According to DFT-r2SCAN, monoclinic Na₃S₆Sm₂Y (C2/m) has a mean atomic volume of 23.4 A^3/atom.
At the r²SCAN+rVV10 level, orthorhombic C₅H₄BrNO₃ (Pna2₁) shows a mean atomic volume of 11.1 A^3/atom. Measurements on it find a volume of 12.06 Å³/atom (295 K, diffraction).
According to DFT-r2SCAN, tetragonal AsCu₄P₂Sr (P4/mmm) has a mean atomic volume of 16.0 A^3/atom.
At the DFT-r2SCAN level, trigonal CaHfO₆Ru (P3̄1c) shows a mean atomic volume of 13.1 A^3/atom.
According to DFT-r2SCAN, BaMg2Pt3 (P6/mmm) has a mean atomic volume of 20.1 A^3/atom.
According to r²SCAN+U, tetragonal GeMnO₆Ti (P4₂nm) has a mean atomic volume of 9.7 A^3/atom.
At the r²SCAN+rVV10 level, AgICl5 (P-1) shows a mean atomic volume of 30.1 A^3/atom.
At the r²SCAN+rVV10 level, tetragonal OPoRa₂ (P4/nmm) shows a mean atomic volume of 35.6 A^3/atom.
According to DFT-r2SCAN, B2 FeV has a mean atomic volume of 12.6 A^3/atom. As measured, it has a volume of 12.32 Å³/atom (diffraction).
According to DFT-r2SCAN, DyPdTl (P-62m) has a mean atomic volume of 21.9 A^3/atom. When it is measured, the volume is 21.39 Å³/atom (diffraction).
At the DFT-r2SCAN level, MnGeO (Pmn21) shows a mean atomic volume of 13.8 A^3/atom.
At the DFT-r2SCAN level, tetragonal Ga₄PdRh₅ (P4/mmm) shows a mean atomic volume of 13.8 A^3/atom.